{"compound": "tetragonal Al1 Fe4 Si3 Th4", "space_group": "P4mm", "method": "DFT-r2SCAN", "G-modulus [GPa]": 44, "modulus of elasticity [GPa]": 111}
{"compound": "orthorhombic Mg1 N3 Rb1 W1(201) surface", "space_group": "Cmcm", "method": "r2SCAN+rVV10", "surface formation energy [J m-2]": 1.05}
{"compound": "orthorhombic Hg1 S8 Sn7", "space_group": "Pmc2₁", "system": "Hᵢ", "method": "r2SCAN+rVV10, against HSE06's band edges", "depth of the donor charge transition level from the CBM [eV]": 1.01, "EA − EV [eV]": 0.60, "deepest defect level measured from the nearest band edge [eV]": 0.60, "formation energy of H_i⁺ at the VBM [eV]": 0.64}
{"compound": "orthorhombic Fe1 Na1 Pt2(010) surface", "space_group": "Pnma", "method": "DFT-r2SCAN", "work function [eV]": 3.60}
{"compound": "orthorhombic Al6 Ni9 Si10", "space_group": "Imm2", "method": "DFT-PBEsol", "theoretical band-gap energy [eV]": 0.00}
{"compound": "monoclinic Nb1 Ni2 Pd1(001) surface", "space_group": "P2₁/m", "system": "slab: large", "method": "BEEF-vdW, on RPBE's structures", "C adsorption energy (BEEF-vdW) [eV]": 3.21, "O adsorption energy (BEEF-vdW) [eV]": -0.87, "difference in adsorption energies ΔE_ads(C) − ΔE_ads(O) at the BEEF-vdW level [eV]": 4.08}
{"compound": "ScIn(PO4)2", "space_group": "I-4m2", "method": "DFT-r2SCAN", "net spin moment [μ_B/atom]": 0.00}
{"compound": "tetragonal B4 Ni1 Sc1", "space_group": "I4/mmm", "method": "DFT-r2SCAN", "E_form [eV per atom]": -0.53}
{"compound": "Ag4TiSn3Te8", "space_group": "R-3m", "system": "(01-12) surface, slab: large", "method": "the study of adsorption in BEEF-vdW (on RPBE's structures)", "BEEF-vdW ensemble spread in ΔE_ads(CO) [eV]": 0.14}
{"compound": "monoclinic Al1 Ca2 Li1 Mg2 N4", "space_group": "P2₁/c", "method": "DFT-r2SCAN", "theoretical density [g cm⁻³]": 2.96, "decomposition energy ΔEd (compound minus competing phases) [meV/atom]": 14, "cohesive energy [eV per atom]": 4.28}
{"compound": "TaPt3", "space_group": "Pmmn", "method": "DFT-r2SCAN", "G-modulus [GPa]": 97, "modulus of elasticity [GPa]": 260}
{"compound": "monoclinic Br1 Hf1 I1 N2 Zr1", "space_group": "P2", "method": "DFT-HSE06", "theoretical band-gap energy [eV]": 2.94}
{"compound": "tetragonal Ge3 W5(110) surface", "space_group": "I4/mcm", "method": "DFT-r2SCAN", "surface formation energy [J m-2]": 1.49}
{"compound": "tetragonal Cd3 I4 Te1", "space_group": "I4̄m2", "method": "r2SCAN+rVV10", "E_form [eV per atom]": -0.63}
{"compound": "rhombohedral Co12 In1 N3 Zn3", "space_group": "R3̄m", "system": "double counting: fixed, kelvin: 600", "method": "r2SCAN+DMFT at 600 K with a fixed double counting, paramagnetic", "theoretical paramagnetic-phase band gap from dynamical mean-field theory [eV]": 0.0}
{"compound": "NaPd3AsP5", "space_group": "C2/c", "method": "DFT-r2SCAN", "average volume per atom [Å^3/atom]": 17.6}
{"compound": "KV2Mo2O8(AsO4)", "space_group": "P212121", "method": "r2SCAN+rVV10", "bulk elastic modulus [GPa]": 25}
{"compound": "hexagonal VSi₂", "method": "DFT-PBEsol", "average volume per atom [Å^3/atom]": 12.4, "observed": "volume = 12.82 Å³/atom (diffraction)"}
{"compound": "tetragonal Na2 O5 Si2", "space_group": "I4cm", "method": "DFT-HSE06", "theoretical band-gap energy [eV]": 5.59}
{"compound": "hexagonal Ce1 O6 Pt1 Ra2", "space_group": "P6₃/mmc", "method": "r2SCAN+U", "net spin moment [μ_B/atom]": 0.00}
{"compound": "monoclinic S6 Sn3 Y2", "space_group": "C2/m", "method": "HSE06+D3", "theoretical band-gap energy [eV]": 1.82}
{"compound": "orthorhombic Ba1 Er2 Se4", "space_group": "Pnma", "method": "DFT-HSE06", "remark": "4f levels left out", "theoretical Eg (direct) [eV]": 2.10, "theoretical SOC-corrected band gap [eV]": 1.99}
{"compound": "HfSnO4", "space_group": "P21/c", "method": "DFT-r2SCAN", "E_form [eV per atom]": -2.81}
{"compound": "Ti4Nb2V2Re4Hg3", "space_group": "Cmmm", "method": "DFT-r2SCAN", "theoretical density [g cm⁻³]": 12.19, "decomposition energy ΔEd (compound minus competing phases) [meV/atom]": 60, "cohesive energy [eV per atom]": 5.08, "total density of states (TDOS) at EF [per eV per atom]": 0.46}